First-principles data

* Sr2CAs2ClBr [Cm], uniaxial strain ∥ [010]: -0.5%: r2SCAN calculated min. direct gap 1.624 eV
* CuHg2GaTeS3 [P1]: HISS+SOC calculated min. direct gap 1.289 eV
* In2ScN3 [P-3m1], -1.5% (0001) biaxial strain, out-of-plane dimension fixed: MS2 calculated min. direct gap 1.447 eV
* Zn3Mg3S4Se2 [P3m1], constrained to the Cd3Zn3S4Se2 lattice: HSE06 calculated min. direct gap 2.625 eV
* titanite-type CaGe2O5 [C2/c], -2% uniaxial strain along [010]: PBEsol calculated min. direct gap 2.793 eV
* Cs5ClI4 [Immm], constrained to the Rb5ClI4 lattice: MGGAC calculated min. direct gap 5.092 eV
* γ-TeO2, -3.6% axial strain along [100] at fixed cross-section: revPBE0 calculated min. direct gap 5.218 eV; vs lab value: unstrained TeO2 (alpha-TeO2 (paratellurite), P41212): smallest direct gap = 3.79 eV (powder, diffuse reflectance spectroscopy)
* Sr4ZnS5 [I4/mmm]: HSE06 calculated min. direct gap 2.667 eV, mh* (harmonic average over directions) 0.823 m₀, modulus of rigidity (Hill average) 32.87 GPa, isotropic Young's modulus in the Voigt–Reuss–Hill (VRH) scheme 81.52 GPa, C11 90.97 GPa, C12 36.46 GPa
* Hg2PbZnSeTe3 [Pmm2], constrained to the ZnCdHg2SeTe3 lattice: M05-2X calculated min. direct gap 3.477 eV
* Cd2SSe [R3m]: HSEsol calculated min. direct gap 1.487 eV
* AlInO3 [R32]: PBEsol calculated min. direct gap 2.803 eV
* AsPO2F6 [P-1], at 8 GPa: PBE0-1/3 calculated min. direct gap 9.317 eV
* Zn5CdSSe5 [Pm]: DD-r2SCANH calculated min. direct gap 2.684 eV
* CdMgSeTe [I212121]: r2SCAN calculated min. direct gap 1.805 eV
* scheelite-type WBaO4 [I41/a], under 4.5 GPa pressure: WC calculated min. direct gap 4.587 eV
* OsNbSb [F-43m]: HSE12 calculated min. direct gap 2.518 eV, modulus of rigidity (Hill average) 91.12 GPa, isotropic Young's modulus in the Voigt–Reuss–Hill (VRH) scheme 239.5 GPa, C11 336.0 GPa, C12 154.8 GPa, C44 91.45 GPa